crystal; symmetry; case; experimental value; functional; remark; result
SiO2; C2; (001) biaxial strain, ε_∥ = +2%, ε_⊥ = 0; unstrained SiO2 (P42/mnm): optical gap 8.75 eV (single crystal, 290 K, optical absorption threshold); HSE06@PBE; -; calculated E_g^dir 7.279 eV
InAuO; P4/mmm; -; -; LDA; -; volume per atom 16.7 Å^3/atom
SiTeO4; Cmmm; under 15 GPa; -; PBE+D3(BJ); -; volume per atom 10.6 Å^3/atom
LiMnAsO4; I-4; +1.6% strain along [001], no Poisson relaxation; -; PBE; -; magnetization M 0.71 μB per atom
TiSi3O8; P3m1; cell parameters taken from GeSi3O8; -; PBEsol; doubtful; orientationally averaged effective hole mass (harmonic average) 1.473 m₀
Cu2ScAlO4; C2/m; +1% strain along [010], no Poisson relaxation; -; PBEsol; -; calculated E_gap 2.00 eV
MgZnO2; R-3m; +0.75% equibiaxial strain in (0001); -; PET-OMat-S (machine-learned potential); -; lowest ω_opt(Γ) (< 0 if imaginary) 150.0 cm^-1
HfIn3N4; Pm-3m; -; -; rSCAN; -; volume per atom 12.7 Å^3/atom